TlEuMo2O8 in P4/nnc, #126; r2SCAN meta-GGA; rms displacement at 298 K (O, c) 0.113 Å; rms displacement at 298 K (O, perpendicular to c) 0.116 Å
GaP in P4_2/mnm, #136; r2SCAN meta-GGA; electronic permittivity 8.87; ionic permittivity 1.93; refractive index 2.98; birefringence 0.084; reflectance below the gap 0.247; electronic polarisability 7.38 Å³ per formula unit; vs observed: GaP (sphalerite, F-43m): refractive index 3.37; GaP (zincblende, F-43m): electronic permittivity 9.07 (300 K)
Li3NbO4 in P2/c; r2SCAN meta-GGA; mean phonon frequency (Li) 343 cm-1; mean phonon frequency (Nb) 253 cm-1; mean phonon frequency (O) 434 cm-1
Y3Co2Ge3 in Cmcm, #63; r2SCAN meta-GGA; highest phonon frequency 267 cm-1; mean phonon frequency 158 cm-1; Debye temperature of the mean phonon frequency 303 K; widest phonon gap 0 cm-1; zero point energy 29.4 meV/atom; isochoric specific heat at 298 K 0.314 J/(g K)
SrMn(AsO4)2 in C2/m, #12; r2SCAN+U (remark: without LO-TO splitting); highest zone-center phonon 922 cm⁻¹
KBa4Sb3O in I4/mcm, at 300 K; r2SCAN+rVV10; frequency below which heat is carried in 100 nm grains (50%) 39 cm-1; frequency below which heat is carried in 100 nm grains (90%) 134 cm-1
AsP5 in Cm, #8; r2SCAN+rVV10; mean phonon frequency (As) 168 cm-1; mean phonon frequency (P) 287 cm-1
Al5C3N in P6_3mc, #186, free carriers (electrons); r2SCAN + spin-orbit coupling (remark: The undoped crystal's own electrons and holes change the coefficient by 10 μV/K or more up to 10¹⁸ per cm³ at 900 K, and the second set's often at heavier doping and lower temperature too. Those values hang on the gap, and on giving electrons and holes the same relaxation time. r2SCAN usually makes a gap too narrow. HSE06 gives these bands a gap of 1.62 eV); Seebeck coefficient at 900 K (doping 1e+18 per cm³) -616 μV/K; Seebeck coefficient at 900 K (doping 1e+19 per cm³) -433 μV/K; Seebeck coefficient at 900 K (doping 1e+20 per cm³) -241 μV/K; Seebeck coefficient at 900 K (doping 1e+21 per cm³) -74 μV/K
Rh2O3 in Pbcn, electrons; HSE06 + spin-orbit coupling; Seebeck coefficient at 900 K (doping 1e+18 per cm³) -807 μV/K; Seebeck coefficient at 900 K (doping 1e+19 per cm³) -609 μV/K; Seebeck coefficient at 900 K (doping 1e+20 per cm³) -411 μV/K; Seebeck coefficient at 900 K (doping 1e+21 per cm³) -221 μV/K
YAlTe2 in Pm, #6, at 300 K; r2SCAN+rVV10; lattice thermal conductivity 4.0 W/(m K); isotopically pure lattice thermal conductivity 4.0 W/(m K); lattice thermal conductivity in 100 nm grains 3.0 W/(m K); lattice thermal diffusivity 2.6 mm²/s; isochoric heat capacity 1.50 MJ/(m³ K); heat capacity weighted anharmonic linewidth percent of frequency 1.8
Li3VO4·6H2O in R3, #146, free carriers (electrons); HSE06 + spin-orbit coupling (remark: The electrons are so heavy that they may hop rather than move in bands, which the calculation assumes); Seebeck coefficient at 900 K (doping 1e+18 per cm³) -830 μV/K; Seebeck coefficient at 900 K (doping 1e+19 per cm³) -631 μV/K; Seebeck coefficient at 900 K (doping 1e+20 per cm³) -432 μV/K; Seebeck coefficient at 900 K (doping 1e+21 per cm³) -230 μV/K
Ag2Se in P2_12_12_1, #19; r2SCAN meta-GGA; formation energy -0.13 eV per atom; vs observed: formation enthalpy -43 kJ/mol, or -0.15 eV/atom (298 K, thermochemical tables)